DFT results

LaIr2Ge2 (P4/nmm) by r²SCAN+rVV10 => shear modulus 60 GPa, Young's modulus 161 GPa
BaSr₄O₅(10-110) surface (R-3m) by HSE06, as a correction to r²SCAN+rVV10 => ionisation energy by HSE06 4.49 eV, electron affinity by HSE06 at the most stable face 0.29 eV
Ba7BiTi20O36 (P1) by r²SCAN+U (remark: the magnetic order is undecided) => net moment 0.02 μB/atom
TlO(OH) (Pnma) by DFT (r2SCAN) => net moment 0.00 μB/atom
Zr₃TaSi₂(1 1 3) surface (Fmm2) by DFT (r2SCAN) => surface energy 2.25 J/m2
holmium scandate (Pnma) by DFT (r2SCAN) => volume 12.1 Å³/atom; vs observed: volume = 12.26 Å³/atom (diffraction)
Ba₂ZrN₂ (P-3m1) by r²SCAN+rVV10 => density 5.99 g/cm³, energy above competing phases 194 meV/atom, cohesive energy 5.09 eV/atom, states at Fermi level 0.51 per eV per atom
Hf₄NbN₄ (I4/m) by DFT (PBEsol) => shear modulus 150 GPa, Young's modulus 377 GPa
Ba₂SeO₅ (Pnma) by hybrid DFT (HSE06) => computed least direct gap 4.63 eV, computed band gap with spin-orbit coupling 4.63 eV, density 5.74 g/cm³, energy above competing phases 54 meV/atom
La2SnTe (R-3m) by r²SCAN+rVV10 => volume 35.0 Å³/atom
NiGa₁₄AlO₂₄ (P1) by HSEsol (remark: the magnetic order is undecided) => largest atomic moment 0.84 μB, magnetisation 0.03 T
Ca₇CuPd₈Te₈O₄₈ (P-1) by r²SCANh (remark: the magnetic order is undecided) => largest atomic moment 0.80 μB, magnetisation 0.01 T
W₂NiP₃ (C2/m) by DFT (r2SCAN) => shear modulus 113 GPa, Young's modulus 288 GPa
HfPtZn2 (F-43m) by DFT (r2SCAN) => volume 15.9 Å³/atom
Zr6PtSb2 (P-62m) by DFT (r2SCAN) => net moment 0.00 μB/atom
Ti₂WRe(1 0 0) surface (Fm-3m) by learned potential, on a structure that it relaxed and DFT didn't => adsorption energy of CO by a learned potential, on a structure that it relaxed and DFT didn't -2.90 eV
Ti4TaC4 (I4/m) by DFT (r2SCAN) => energy of formation -0.90 eV/atom
Tl4PbTe3 (I4/mcm), (110) surface by r²SCAN+rVV10 => surface energy 0.34 J/m2
LiFeSi₃O₈ (P-1) by r²SCAN+U => density 2.86 g/cm³, energy above competing phases 38 meV/atom
GaAl₃As₄ (I-42m) by r²SCAN+rVV10 => computed band gap 1.75 eV; vs observed: Ga0.25Al0.75As (alloy, F-43m): band gap = 2.0 eV (300 K, indirect, Schottky barrier photoresponse)
CaMnFeGe2 (I-4m2), (001) surface by DFT (r2SCAN) => work function 2.68 eV
HfFeGe (P-62m) by DFT (r2SCAN) => energy of the cheapest swap of two unlike atoms 2.03 eV
lithium nickelate(0 0 1) surface (C2/m) by r²SCAN+U+rVV10 (remark: may be polar) => surface energy 1.87 J/m2
lead metagermanate (R-3) by hybrid DFT (HSE06) => computed least direct gap 4.09 eV, computed band gap with spin-orbit coupling 3.72 eV; vs observed: PbGeO3 (phase not stated): optical gap = 3.94 eV (powder, nanostructure, flower-like microstructures of nanorods 100-300 nm wide, optical absorption edge)
Zr₆Pd₇Ga₁₆ (Fm-3m) by DFT (r2SCAN) => density 8.37 g/cm³, energy above competing phases 50 meV/atom, cohesive energy 4.36 eV/atom, states at Fermi level 0.34 per eV per atom
Zr₅N₂(3 0 1) surface (C2/c) by r²SCAN+rVV10 => surface energy 2.36 J/m2
TiIr(1 0 1) surface (P4/mmm) by DFT (r2SCAN) (remark: on (101), with the saddle 0.76 eV below the gas) => barrier to splitting gaseous H2O in r2SCAN 0.00 eV
LuWO4 (P2/c) by DFT (r2SCAN) => computed least direct gap 0.65 eV
TiV2O4 (P-1) by r²SCAN+U => energy of formation -2.63 eV/atom
ZrNi4In (F-43m) by DFT (r2SCAN) => largest atomic moment 0.08 μB, magnetisation 0.03 T, size of the spin polarisation at Fermi level 19 %
Sr3Ni2Ga3 (Cmcm) by DFT (r2SCAN) => energy of formation -0.36 eV/atom
TiGeO₄ (I4₁md) by DFT (r2SCAN) => density 5.17 g/cm³, energy above competing phases 50 meV/atom, cohesive energy 5.84 eV/atom